Within PBEsol, Sb₂O₃ (Pccn) (uniaxial strain ∥ [001]: -1.5%) is found to have a volume per atom of 16.0 Å3/atom. When unstrained Sb2O3 (Pccn) is measured, the volume is 16.50 Å³/atom (diffraction).
MnPtO₄ (C2/m) was studied in mBJ, where its highest spin moment of any atom equals 2.574 Bohr magnetons.
SrRhNiBiSb (P4/nmm) was studied in r2SCAN, where its lattice constant a equals 4.617 Å, its lattice constant c equals 10.43 Å, its mass density equals 8.666 g/cm³ and its avg. NN distance rNN equals 2.753 Å.
ScNiBi₂ (P4/nmm) was studied in PET-OMat-S (machine-learned potential), where its lowest zone-center optical phonon frequency (negative if imaginary) equals -44.10 cm^-1.
Within MACE-MPA-0 (machine-learned potential), MoPSb (Cmc2₁) is found to have a volume per atom of 17.7 Å3/atom.
Within r2SCAN+D3(BJ), MoZrV2Se8 (P2/m) (at 1 GPa) is found to have a volume per atom of 21.0 Å3/atom.
Within r2SCAN, MgPt₅Sn (P4/mmm) is found to have a DOS within ~0.2 eV of EF of 0.633 states/eV per atom.
Within AM05, NbPt₂Al₃ (P4/mmm) is found to have a DOS within ~0.2 eV of EF of 0.426 states/eV per atom.
TiFeNiAl (F-43m) was studied in mBEEF, where its calculated bandgap equals 0.00 eV.
Within PBEsol, Ta₄SnC₂As (P-6m2) (+0.8% (0001) biaxial strain) is found to have a volume per atom of 14.8 Å3/atom.
V3Te (I-42m) was studied in r2SCAN, where its formation energy per atom equals 0.03 eV atom⁻¹.
HfTi2Zn3 (P4/mmm) was studied in HSE06, where its bulk modulus B equals 119 GPa.
HfTiPt₃Ni₃ (Fmmm) (at a pressure of 3 GPa) was studied in r2SCAN, where its DOS within ~0.4 eV of EF equals 0.447 states/eV per atom.
Mg₆TiO₈ (Fm-3m) was studied in SevenNet-0 (machine-learned potential), where its volume per atom equals 10.4 Å3/atom.
GeSe2 (I-42d) (at 2 GPa) was studied in PET-MAD-S 1.6 (machine-learned potential), where its volume per atom equals 25.5 Å3/atom.
Ni₃N (P6₃22) ([1-100] axis strained by +1%, remaining dimensions unchanged) was studied in r2SCAN, where its avg. NN distance rNN equals 1.867 Å, its minimum first-shell distance around Ni equals 1.866 Å and its longest Ni–X distance (X = first-shell neighbor) equals 1.871 Å.